C14 HfMn2: theory against experiment

Volume
- calculated, r2SCAN0: 18.68 Å³/atom
- calculated, PBE0: 18.18 Å³/atom
- calculated, DFT-LDA: 13.11 Å³/atom
- calculated, vdW-DF3-opt2: 13.72 Å³/atom
- calculated, GGA-PBE: 14.11 Å³/atom
- calculated, r2SCAN+D4: 15.71 Å³/atom
- calculated, SCAN: 15.22 Å³/atom
- calculated, HSE: 18.2 Å³/atom
- calculated, r2SCANh: 17.12 Å³/atom
- calculated, PBE+D3: 13.76 Å³/atom
- calculated, GGA-PBEsol: 13.49 Å³/atom
- calculated, PET-OMATPES (a learned potential that was trained on r2SCAN), at its own relaxed structure and not DFT's: 14.16 Å³/atom
- calculated, revPBE+D3: 13.71 Å³/atom
- calculated, r²SCAN: 15.84 Å³/atom
- experiment: 14.79 Å³/atom (diffraction)